First-principles data

Task: estimate the DFT (PBEsol) result for Au3Cu3Sn2 (P-6m2, #187).
Answer: lattice constant a 6.005 Å, lattice constant c 4.260 Å, density 12.72 g/cm³ and mean distance to the nearest neighbour 2.735 Å

Q: What does DFT (PBEsol) give for Ta4Nb3C7 (R-3m, #166) ((0001) plane strained biaxially by +1.5%)?
A: The lattice constant a is 3.189 Å, the lattice constant c is 53.28 Å, the density is 11.54 g/cm³, the mean distance to the nearest neighbour is 2.228 Å, the shortest distance from C to its first shell of neighbours is 2.218 Å and the longest distance from C to its first shell of neighbours is 2.250 Å.

Task: estimate the DFT (PBEsol) result for TiWSi4 (Amm2) (+1% uniaxial strain along [100]).
Answer: lattice constant a 3.912 Å, lattice constant b 3.334 Å, lattice constant c 12.72 Å, density 6.887 g/cm³, mean distance to the nearest neighbour 2.562 Å and shortest distance from Ti to its first shell of neighbours 2.619 Å

Q: What does DFT (PBE) give for zircon-type LaPO4?
A: The lattice constant a is 7.305 Å, the lattice constant c is 6.339 Å, the density is 4.593 g/cm³ and the mean distance to the nearest neighbour is 1.717 Å.
In the lab, LaPO4 (monazite, P21/c) shows a density of 5.08 g/cm³ (calculated from cell).

Task: estimate the DFT (PBE) result for PbAl2HfO6 (I-42m) (at 10 GPa).
Answer: lattice constant a 5.171 Å, lattice constant c 7.541 Å, density 8.821 g/cm³, mean distance to the nearest neighbour 1.982 Å and mean distance from the Hf site to its 4 nearest neighbours 2.100 Å

Task: estimate the DFT (PBE) result for wurtzite GaAs (P63mc, #186).
Answer: lattice constant a 4.066 Å, lattice constant c 6.698 Å, density 5.009 g/cm³, mean distance to the nearest neighbour 2.494 Å, shortest distance from Ga to its first shell of neighbours 2.494 Å and longest distance from Ga to its first shell of neighbours 2.506 Å
In the lab, it shows a = 3.989, c = 6.564 Å (powder). In the lab, GaAs (F-43m) shows a density of 5.32 g/cm³ (semi-insulating).

Task: estimate the DFT (PBEsol) result for ordered Ba0.5Sr0.5TiO3 (Pm, #6) (under 6 GPa pressure) (remark: doubtful: the cell may not be fully relaxed).
Answer: lattice constant a 3.898 Å, lattice constant b 3.896 Å, lattice constant c 7.789 Å, mean distance to the nearest neighbour 2.076 Å, shortest distance from Sr to its first shell of neighbours 2.673 Å and longest distance from Sr to its first shell of neighbours 2.783 Å

Task: estimate the r2SCAN meta-GGA result for TiMn2 (P63/mmc) (-0.75% biaxial strain in the (0001) plane).
Answer: lattice constant a 4.664 Å, lattice constant c 7.823 Å, density 7.110 g/cm³, mean distance to the nearest neighbour 2.441 Å, shortest distance from Ti to its first shell of neighbours 2.737 Å and longest distance from Ti to its first shell of neighbours 2.926 Å
In the lab, unstrained TiMn2 (MgZn2 type (C14), P63/mmc) shows a = 4.826, c = 7.924 Å.

Task: estimate the r2SCAN meta-GGA result for Pt2Si (P-62m) (+2.4% uniaxial strain along [0001]).
Answer: lattice constant a 6.425 Å, lattice constant c 3.701 Å, density 15.75 g/cm³, mean distance to the nearest neighbour 2.400 Å, shortest distance from Pt to its first shell of neighbours 2.355 Å and longest distance from Pt to its first shell of neighbours 2.880 Å
Experiment gives unstrained Pt2Si (β, Fe2P type, P-62m) a = 6.436, c = 3.569 Å and a density of 16.271 g/cm³ (X-ray density).

Task: estimate the DFT (PBE) result for LaYAl2O6 (I-42m, #121) ((001) plane strained biaxially by -2%).
Answer: lattice constant a 5.219 Å, lattice constant c 7.734 Å, density 5.955 g/cm³, mean distance to the nearest neighbour 2.004 Å, shortest distance from O to its first shell of neighbours 1.889 Å and longest distance from O to its first shell of neighbours 1.933 Å

Q: What does PBE+D3(BJ) give for CuP2SbSe6 (P-31c, #163) ((11-20) plane strained biaxially by -0.8%)?
A: The lattice constant a is 6.441 Å, the lattice constant c is 12.78 Å, the density is 5.180 g/cm³, the mean distance to the nearest neighbour is 2.324 Å, the shortest distance from Se to its first shell of neighbours is 2.214 Å and the longest distance from Se to its first shell of neighbours is 2.215 Å.

Q: What does DFT (PBEsol) give for ordered Mg0.4Zn0.6O (I-4m2, #119) (-1.5% [001] uniaxial strain)?
A: The lattice constant a is 3.258 Å, the lattice constant c is 22.31 Å, the density is 4.555 g/cm³, the mean distance to the nearest neighbour is 1.971 Å, the shortest distance from Zn to its first shell of neighbours is 1.974 Å and the longest distance from Zn to its first shell of neighbours is 1.977 Å.